rVV10 predicts that CdSnO2 (space group P4mm) has a hole effective mass mh* harmonically averaged over directions of 0.814 m_e.
PBE+D4 predicts that Na6O2BrI (space group P4/mmm) (+1% biaxial strain in the (100) plane, other dimensions held) has a hole effective mass mh* harmonically averaged over directions of 1.389 m_e.
PBEsol+U predicts that orthorhombic Ti2BiKO6 (space group Pmm2) (remark: doubtful) has a hole effective mass mh* harmonically averaged over directions of 1.512 m_e.
rSCAN predicts that Sr2GaSbO6 (space group Fm-3m) (remark: doubtful) has a hole effective mass mh* harmonically averaged over directions of 0.992 m_e.
PBEsol+SOC predicts that HfO2 (space group P42/nmc) (remark: doubtful) has a hole effective mass mh* harmonically averaged over directions of 1.220 m_e.
r2SCAN predicts that hexagonal AlGaIn2O6 (space group P-6m2) (under an applied pressure of 4 GPa) has a hole effective mass mh* harmonically averaged over directions of 1.898 m_e.
PBE+D3(BJ) predicts that rhombohedral InScSe2Te (space group R3m) (remark: doubtful: the gap is so narrow that the bands may be inverted) has a hole effective mass mh* harmonically averaged over directions of 0.352 m_e.
PBEsol gives monoclinic Al2GaN3 (space group Cm) a hole effective mass mh* harmonically averaged over directions of 0.652 m_e.
r2SCAN+D3(BJ) gives Se5S (space group P1) (-2% uniaxial strain along [001]) (remark: doubtful) a hole effective mass mh* harmonically averaged over directions of 0.403 m_e.
r2SCAN gives orthorhombic Ti2HfBa3O9 (space group Amm2) (remark: doubtful) a hole effective mass mh* harmonically averaged over directions of 1.445 m_e.
LDA gives hexagonal carborundum (SiC) (space group P-6m2) (biaxially strained by +3.6% in the (0001) plane, cell otherwise fixed) (remark: doubtful) a hole effective mass mh* harmonically averaged over directions of 0.666 m_e. As measured, unstrained SiC (6H, P63mc) has a hole mass of 1 m_e.
AM05 predicts that rhombohedral ordered In0.2Al0.8N (space group R-3m) (ε_biax = -1.5% in the (0001) plane) has a hole effective mass mh* harmonically averaged over directions of 0.685 m_e, an energy difference ΔE with respect to the unstrained lattice of 8.075 meV per atom and a mean biaxial stress (tension positive) of -9.833 GPa.
PBEsol+U gives goethite (HFeO2) (space group Pnma) (ε_biax = +3% in the (010) plane) a hole effective mass mh* harmonically averaged over directions of 1.425 m_e and a largest local spin magnetic moment μ_spin of 4.166 μB. In the lab, HFeO2 (Pnma) shows an ordered moment of 3.64 μB (for Fe, at 65 K, by neutron diffraction, on a powder).
PBEsol gives orthorhombic NbLaSr2O6 (space group Pmm2) (biaxially strained by +3% in the (001) plane, cell otherwise fixed) (remark: doubtful) a hole effective mass mh* harmonically averaged over directions of 3.692 m_e.
PBEsol predicts that trigonal ordered Ge0.25Si0.75 (space group P3m1) (ε_biax = +1.2% in the (0001) plane) (remark: doubtful: the gap is so narrow that the bands may be inverted) has a hole effective mass mh* harmonically averaged over directions of 0.191 m_e.
PBE gives ScAlN2 (space group P3m1) (remark: doubtful) a hole effective mass mh* harmonically averaged over directions of 6.957 m_e.
PW91 predicts that zinc monoxide (ZnO) (+2% axial strain along [1-100] at fixed cross-section) has a hole effective mass mh* harmonically averaged over directions of 0.459 m_e, an energy difference ΔE with respect to the unstrained lattice of 2.696 meV per atom and an axial stress under uniaxial loading (tensile positive) of 3.807 GPa. In the lab, unstrained ZnO (wurtzite, P63mc) shows a hole mass of 0.59 m_e.
PBE+D3(BJ) gives Bi3AsSe3Te3 (space group R3m) (remark: doubtful: the gap is so narrow that the bands may be inverted) a hole effective mass mh* harmonically averaged over directions of 0.083 m_e.
PBEsol gives minium (trilead tetraoxide) (+2% axial strain in the [100] direction) a hole effective mass mh* harmonically averaged over directions of 1.094 m_e, an energy difference ΔE with respect to the unstrained lattice of 0.004 meV per atom and an axial stress under uniaxial loading (tensile positive) of -0.023 GPa.
PBEsol gives Cd3Mg4O7 (space group Imm2) (+1% uniaxial strain along [010], other dimensions held) a hole effective mass mh* harmonically averaged over directions of 1.444 m_e, an energy difference ΔE with respect to the unstrained lattice of 0.631 meV per atom and an axial stress under uniaxial loading (tensile positive) of 1.755 GPa.
PBEsol gives orthorhombic dialuminium titanium pentaoxide (Al2TiO5) (space group Cmc21) (+2% axial strain in the [010] direction) (remark: doubtful) a hole effective mass mh* harmonically averaged over directions of 1.176 m_e.
PBEsol gives rhombohedral ordered KCl0.5Br0.5 (space group R-3m) (ε_biax = +0.5% in the (0001) plane) a hole effective mass mh* harmonically averaged over directions of 1.641 m_e, an energy difference ΔE with respect to the unstrained lattice of 0.085 meV per atom and a mean biaxial stress (tension positive) of 0.115 GPa.
PBE+U gives tetragonal PbGeTi2O6 (space group P4/mmm) a hole effective mass mh* harmonically averaged over directions of 0.436 m_e.
PBE gives tetragonal GaInO3 (space group I4/mcm) (remark: doubtful) a hole effective mass mh* harmonically averaged over directions of 2.274 m_e.
PBEsol predicts that In4AlPAs4 (space group Cm) (-3% biaxial strain in the (010) plane) (remark: doubtful: the gap is so narrow that the bands may be inverted) has a hole effective mass mh* harmonically averaged over directions of 0.062 m_e.
r2SCAN gives orthorhombic arsenious oxide (As2O3) (space group Fdd2) a hole effective mass mh* harmonically averaged over directions of 1.261 m_e.
BLYP gives high-temperature tetragonal niobyl phosphate (remark: doubtful) a hole effective mass mh* harmonically averaged over directions of 2.017 m_e.
PBEsol gives Ga5AlP6 (space group P3m1) a hole effective mass mh* harmonically averaged over directions of 0.277 m_e.
optB88-vdW predicts that Pb2TiHfO6 (space group Pmm2) (-2% biaxial strain in the (001) plane) (remark: doubtful) has a hole effective mass mh* harmonically averaged over directions of 0.507 m_e.
PBE gives tetragonal TiZr2HfO8 (space group I-42m) (+3% axial strain in the [100] direction) a hole effective mass mh* harmonically averaged over directions of 1.698 m_e.
vdW-DF-cx gives orthorhombic Hg3Cd3Mg2S8 (space group P222) a hole effective mass mh* harmonically averaged over directions of 0.311 m_e.
r2SCAN predicts that orthorhombic ordered Zr0.75Ti0.25O2 (space group Amm2) (under an applied pressure of 8 GPa) (remark: doubtful) has a hole effective mass mh* harmonically averaged over directions of 1.709 m_e.